DFT results

Ca2AgAlS4 (I-42m); r²SCAN+D3(BJ); static dielectric constant κ 7.0
Ba4Hf3SnO12 (P4/mmm); GGA-PBEsol (remark: doubtful: two programs disagree under PBEsol); static dielectric constant κ 37.8
Ga5Al3N6As2 (P3m1); r²SCAN; formation energy per atom -0.56 eV per atom
Ca3Mn2O5 (Immm); WC; density of states N(E) averaged over approximately E_F ± 0.2 eV 0.183 states/eV per atom; spin polarization ratio near the Fermi energy -30.96 %; largest local spin magnetic moment μ_spin 3.043 Bohr magnetons
Ag2GeS3 (Cc); PET-OMAD-S (machine-learned potential); mean atomic volume 21.5 Å^3/atom [measured: Ag2GeS3 (Cmc21): volume = 22.06 Å³/atom (diffraction)]
La4Ga3Si5 (Cm); PET-OMat-S (machine-learned potential); lowest optical phonon frequency at Γ (imaginary shown as negative) 53.18 cm⁻¹
Ba2Ca2As2O (I4/mmm); SCAN; formation energy per atom -1.95 eV per atom
K2CdSnS4 (I-42m), at 4.5 GPa; r²SCAN; mean atomic volume 22.7 Å^3/atom
Cr8Al3B (P422), on the lattice of W8Al3B; HSE; calculated bandgap 0.00 eV
fluorite-type PtAl2, +1.2% uniaxial strain along [111]; r²SCAN; unit-cell edge length a 5.913 Å; density 8.004 g cm⁻³; mean distance to the closest neighbouring atom 2.557 Å; distance from aluminum to the closest atom in its first coordination shell 2.557 Å; longest Al–neighbour distance in the first coordination sphere 2.571 Å; average lateral strain -0.396 % [measured: unstrained PtAl2 (Fm-3m): density = 7.963 g/cm³ (X-ray); unstrained PtAl2 (cubic, Fm-3m): a = 5.922 Å]
CaPtWO6 (P312); HSE; density 7.314 g cm⁻³; mean distance to the closest neighbouring atom 1.979 Å; unit-cell edge length a 5.181 Å; unit cell dimension c 5.030 Å; average Ca-site bond length (6 nearest neighbors) 2.393 Å
chalcopyrite CdSiP2; rMGGAC; calculated min. direct gap 1.920 eV [measured: smallest direct gap = 2.71 eV (300 K, reflectance spectra)]
Ag5BrI4 (I4/mmm); GGA-PBEsol (remark: doubtful); average electron effective mass 0.29 m0
AgZnAlS3 (Cm); rev-vdW-DF2; calculated min. direct gap 1.342 eV
Ba4PbO5 (I4); TM; mean atomic volume 20.4 Å^3/atom
CsLiTeO4 (F-43m); SevenNet-l3i5 (machine-learned potential); mean atomic volume 23.8 Å^3/atom